Crystal; Space group; System; Method; Remark; Theoretical band gap Eg [eV]; measured
orthorhombic Ba3CdSn4O12 (barium cadmium tin oxide); Pmm2, orthorhombic; -; HSE06@PBE; -; 2.5; -
orthorhombic HfSnO4 (hafnium tin oxide); Cmmm, orthorhombic; -; rSCAN; -; 3.0; -
InScAl2N4; P3m1; +1% biaxial strain in the (10-10) plane; hybrid DFT (HSE06); -; 2.6; -
monoclinic In4S3Se3; P2/m, monoclinic; (001)-plane biaxial strain: -1.5%; HSE06+D3(BJ)-ATM; -; 0.9; -
trigonal InSbCl3I3; P3, trigonal; keeping the BiSbCl3I3 lattice; HSE06@PBE; -; 2.9; -
trigonal InAlSeTe; P3m1, trigonal; (0001)-plane biaxial strain: +1.6%; GW (G₀W₀@PBE); -; 0.8; -
Sc2HgSe2Te2; R3m; -; DFT-LDA; doubtful: the gap is so narrow that the bands may be crossed or inverted; 0.1; -
monoclinic ZrWO5 (zirconium tungsten oxide); Pm, monoclinic; -4.5% biaxial strain parallel to (100), zero out-of-plane strain; HSE06@PBE; -; 3.8; -
rock-salt CaS; Fm-3m; -; hybrid DFT (HSE06); -; 3.5; band gap 4.4 eV (indirect)
orthorhombic niobium pentoxide; Pbam, orthorhombic; -; DFT (PBEsol); -; 2.4; Nb2O5 (phase not stated): band gap 3.4 eV (approximate)
2H-gallium phosphide; -; (0001)-plane biaxial strain: -0.5%; AM05; -; 1.3; GaP (P63mc): band gap 2.19 eV (nanostructure, film, 10 K, photoluminescence excitation)
chalcopyrite ZnGeAs2; I-42d; -1.5% biaxial strain in the (110) plane, other dimensions held; HSE06@PBE; -; 1.1; unstrained ZnGeAs2 (chalcopyrite, I-42d): band gap 1.15 eV (300 K)
tetragonal Mg3F2Br4; I4/mmm, tetragonal; (001)-plane biaxial strain: +1.2%; GLLB-SC; -; 6.7; -
ZnO; F-43m; +2% biaxial strain in the (111) plane, other dimensions held; HSE06@PBE; -; 2.2; unstrained ZnO (zinc blende, F-43m): band gap 3.27 eV
trigonal CdBe2N2 (cadmium beryllium nitride); P-3m1, trigonal; keeping the MgBe2N2 lattice; HSE06@PBE; -; 4.0; -
GaScO3; R3; -; DFT (PBEsol); -; 4.0; -
trigonal Ga5AlN4As2; P3m1, trigonal; -; DFT (r2SCAN); -; 0.0; -
hexagonal Nb-Al compound NbAl2; P6/mmm, hexagonal; -; DFT (PBE); -; 0.0; -
rock-salt gadolinium nitride; -; (001)-plane biaxial strain: -3%; DFT (PBEsol); -; 0.0; GdN (Fm-3m): band gap 0.95 eV (film, 95 nm, optical absorption)
trigonal indium phosphate; P3121, trigonal; -; HSE06@PBE; -; 5.0; InPO4 (orthorhombic, Cmcm): band gap 4.5 eV
InGaPAs; Pm; +2.4% biaxial strain in the (100) plane; optB88-vdW; -; 0.0; -
mohite (dicopper tin trisulfide); -; (001)-plane biaxial strain: -2%; PBE+D3(BJ); -; 0.0; -
Bi3SbSe6; -; sheet; hybrid DFT (HSE06); -; 1.3; -
trigonal In5AlP6 (indium aluminum phosphide); P3m1, trigonal; -; B3LYP; -; 1.9; -